{"compound": "zinc-blende InSb", "method": "SCAN", "E_f [eV/atom]": -0.18, "experiment": "formation enthalpy -30.5 kJ/mol (zincblende, 300 K)"}
{"compound": "D03 Fe3Al", "method": "r2SCANh", "E_f [eV/atom]": -0.11, "experiment": "formation enthalpy -78 kJ/mol (assessed experimental data)"}
{"compound": "grossular (Ca3Al2Si3O12)", "method": "HSE06", "Debye temperature [K]": 824, "experiment": "Debye temperature 819 K (298 K, from elastic constants)"}
{"compound": "CaMgSi2O6 diopside", "method": "PBE0", "clamped-ion dielectric permittivity ε(∞)": 2.77}
{"compound": "Ba3ThSe7", "space_group": "Imm2", "system": "lattice parameters and atomic positions from r2SCAN+rVV10", "method": "r2SCANh", "theoretical band gap Eg [eV]": 1.76}
{"compound": "D022 VNi3", "space_group": "I4/mmm", "method": "r2SCAN0", "spin moment at the V site [μ_B]": 1.22, "spin moment at the Ni site [μ_B]": 0.66}
{"compound": "hcp Tm", "space_group": "P63/mmc", "method": "HSE06", "remark": "perhaps far from converged in the k-mesh", "Debye temperature [K]": 208, "experiment": "Debye temperature 200 K (compiled low-temperature limit)"}
{"compound": "OsO4", "space_group": "C2/c", "method": "r²SCAN", "energy of cohesion [eV/atom]": 4.92}
{"compound": "beta-NaFeO2", "method": "vdW-DF2", "mean atomic volume [Å³/atom]": 14.2, "experiment": "volume 13.60 Å³/atom (diffraction)"}
{"compound": "chalcopyrite ZnSnP2", "space_group": "I-42d", "system": "single point on the r2SCAN geometry", "method": "G₀W₀@r2SCAN", "theoretical band gap Eg [eV]": 1.66, "experiment": "band gap 1.66 eV (298 K, direct)"}
{"compound": "natrotantite (Na2Ta4O11)", "system": "single point on the r2SCAN geometry", "method": "CAM-B3LYP", "theoretical band gap Eg [eV]": 8.16, "experiment": "band gap 4.3 eV (powder)"}
{"compound": "CoGa2O4", "space_group": "Imma", "method": "B3LYP", "remark": "of the electrons alone, at long wavelengths", "n": 2.00, "double refraction": 0.0229, "experiment": "CoGa2O4 (spinel, Fd-3m): refractive index 1.98 (single crystal, at 800 nm, ellipsometry)"}
{"compound": "β-FeB", "space_group": "Pnma", "method": "r2SCAN+D4", "G_iso [GPa]": 169, "effective isotropic Young modulus Y [GPa]": 412, "Poisson's ratio (polycrystalline average)": 0.217, "elastic modulus C11 [GPa]": 365, "elastic modulus C12 [GPa]": 179, "elastic modulus C13 [GPa]": 127, "experiment": "Young's modulus 600 GPa (orthorhombic), Poisson's ratio 0.15"}
{"compound": "Rh", "space_group": "Fm-3m", "method": "BEEF-vdW", "unit cell dimension a [Å]": 3.853, "experiment": "a = 3.804 Å (fcc)"}
{"compound": "TiAu2", "space_group": "I4/mmm", "method": "r²SCAN", "unit cell dimension a [Å]": 3.435, "c-axis lattice parameter [Å]": 8.588, "experiment": "a = 3.43 Å"}
{"compound": "willemite (Zn2SiO4)", "method": "BEEF-vdW", "E_f [eV/atom]": -2.06, "experiment": "formation enthalpy -1636.7 kJ/mol (298 K)"}
{"compound": "BiCu3S3", "space_group": "P212121", "method": "AM05", "mean atomic volume [Å³/atom]": 18.3, "experiment": "volume 19.26 Å³/atom (diffraction)"}
{"compound": "K3Nb2AsSe11", "space_group": "Cc", "method": "PBE", "theoretical band gap Eg [eV]": 1.16}
{"compound": "BeAl2O4", "space_group": "Pnma", "method": "BEEF-vdW, with its ensemble's spread", "E_f [eV/atom]": -2.96, "experiment": "formation enthalpy -2280 kJ/mol, or -3.376 eV/atom (298 K)"}
{"compound": "CsYHgSe3", "space_group": "Cmcm", "system": "on the r2SCAN+rVV10 structure", "method": "PBEsol-1/2", "theoretical direct gap Eg^dir [eV]": 2.52, "experiment": "band gap 2.54 eV (single crystal, (001) face, single-crystal optical absorption)"}
{"compound": "D022 VAl3", "space_group": "I4/mmm", "method": "PBEsol", "mean atomic volume [Å³/atom]": 14.4}
{"compound": "Zn2GeO4", "space_group": "R-3", "method": "r2SCAN+D4", "E_f [eV/atom]": -1.77}
{"compound": "CuAl2-type FeGe2", "method": "r2SCANh", "spin moment at the Fe site [μ_B]": 2.50, "experiment": "ordered moment 1.2 μB (for Fe)"}
{"compound": "Al", "space_group": "Fm-3m", "method": "r2SCAN+rVV10", "mean atomic volume [Å³/atom]": 15.9, "experiment": "volume 16.60 Å³/atom (diffraction)"}